Simulation summary

YPt2O6 [P-31m] by DFT-HSE06 → calculated E_gap 0.25 eV
tetragonal Cs2NbAt2Br4 [I4/mmm, tetragonal] by r²SCAN+rVV10 → Nb–Br nearest-neighbor distance 2.58 Å, Nb–At nearest-neighbor distance 2.92 Å, Cs–Br nearest-neighbor distance 3.92 Å
rhombohedral KSr3PtO6 [R-3c, rhombohedral] by DFT-HSE06 → magnitude of the largest Pt magnetic moment within atomic spheres 0.43 Bohr magnetons
ytterbium gallium garnet (Yb3Ga5O12), temp. 300 K by DFT-r2SCAN → four-phonon percentage of the total scattering rate of heat-carrying phonons 3
orthorhombic FeNbTe2 [Pmna, orthorhombic] by r²SCAN + SOC → magnetocrystalline anisotropy constant 0.16 MJ/m³, E_MCA 0.093 meV per magnetic atom, μ₀H_a 1.5 T, hardness parameter κ 1.73, theoretical (BH)_max 13 kJ/m³
orthorhombic Ni2RhIr [Pmm2, orthorhombic], iridium-193 Mössbauer spectra by DFT-r2SCAN → Ir quadrupole splitting 1.00 mm/s, principal component of the electric field gradient at the iridium site 6.03 ×10²¹ V/m², EFG asymmetry parameter η at the Ir site 0.66
monoclinic Cs6AuH3Br2 [C2/m, monoclinic], gold-197 Mössbauer spectra by r²SCAN+rVV10 → Au quadrupole splitting 0.28 mm/s, principal component of the electric field gradient at the gold site 2.68 ×10²¹ V/m², EFG asymmetry parameter η at the Au site 0.02
monoclinic MnNbO3F [P21/m, monoclinic] by r²SCAN + SOC → magnetocrystalline anisotropy constant 0.014 MJ/m³, E_MCA 0.0066 meV per magnetic atom
galena (lead(II) sulfide), interstitial Mo (Mo_i) by DD-RSH-CAM → transition level (4+/3+) above E_v 0.22 eV, transition level (4+/3+) below E_c 0.35 eV, triple donor level (3+/2+) above E_v 0.46 eV, triple donor level (3+/2+) below E_c 0.11 eV
orthorhombic MgHgPtO4 [Imma, orthorhombic] by DFT-r2SCAN → principal component of the electric field gradient at the mercury site -28.3 ×10²¹ V/m², EFG asymmetry parameter η at the Hg site 0.31
trigonal Y3NiRh2 [P-3m1, trigonal] by DFT-r2SCAN → universal anisotropy 0.04
NdMnSi [P4/nmm] by DFT-r2SCAN → density of states at the Fermi energy 0.18 per eV per atom, band-structure Sommerfeld coefficient γ_band 1.29 mJ/(mol K²), net magnetisation without the 4f contribution 0.00 μB per formula unit
SnV4O12 [C2], at 300 K by DFT-r2SCAN → κ_ph ∥ a 1.4 W/mK, phonon thermal conductivity along b 1.3 W/mK, phonon thermal conductivity parallel to c 2.1 W/mK
tetragonal Ba4Sn3O10 [I4/mmm, tetragonal], Ba antisite on the Sn site (Ba_Sn), 2a position (0, 0, 0), optimal growth conditions for forming this defect by r²SCAN with HSE06 band edges → energy of formation for net charge -1 with the electron chemical potential at the VBM 6.56 eV, energy of formation for net charge -2 with the electron chemical potential at the VBM 8.03 eV
monoclinic FeCo2Pd6 [C2/m, monoclinic] by r²SCAN + SOC → Fe orbital magnetic moment (spin quantization axis along b) 0.054 Bohr magnetons, Fe orbital moment for magnetization along [1 0 −4] 0.051 Bohr magnetons, Co orbital moment for magnetization along [1 0 −4] 0.078 Bohr magnetons
triclinic CrTiO3 [P1, triclinic] by r²SCAN+U → Cr RMS displacement per axis at 0 K 0.036 Å, Ti RMS displacement per axis at 0 K 0.038 Å, O RMS displacement per axis at 0 K 0.051 Å
monoclinic KSb [P21/c, monoclinic] by revTPSS → cell volume per atom 38.8 Å³/atom [experimental value: volume = 37.95 Å³/atom (diffraction)]
monolayer SnSe2 on NiSi2(111) by r²SCAN+rVV10 → VL shift on addition of the two-dimensional layer 0.327 eV
Al0.8Lu0.2O1.5 in contact with 4H-SiC by DFT-r2SCAN (remark: a learned potential made the glass) → insulator mass density ρ 4.456 g/cm^3, electronic dielectric constant of the gate insulator 2.887
orthorhombic Ca2CuGe3 [Pmm2, orthorhombic] by DFT-r2SCAN → visible transmittance T_vis at a film thickness of 10 nm 36 %
orthorhombic HfVFe [Amm2, orthorhombic] by r²SCAN + SOC → theoretical (BH)_max 8 kJ/m³
orthorhombic VNi [Pmma, orthorhombic] by r²SCAN + SOC → magnetocrystalline anisotropy constant 0.067 MJ/m³, E_MCA 0.0099 meV per magnetic atom
tetragonal Cr2Pd9In [P4/mmm, tetragonal] by r²SCAN + SOC → magnetocrystalline anisotropy constant -0.23 MJ/m³, E_MCA -0.13 meV per magnetic atom
rhombohedral HgIn2NpBr6 [R3, rhombohedral] by r²SCAN+U → principal component of the electric field gradient at the mercury site -1.75 ×10²¹ V/m², EFG asymmetry parameter η at the Hg site 0.00, absolute value of eQV_zz/h at the mercury nucleus 16.4 MHz, highest Hg NQR frequency 8.20 MHz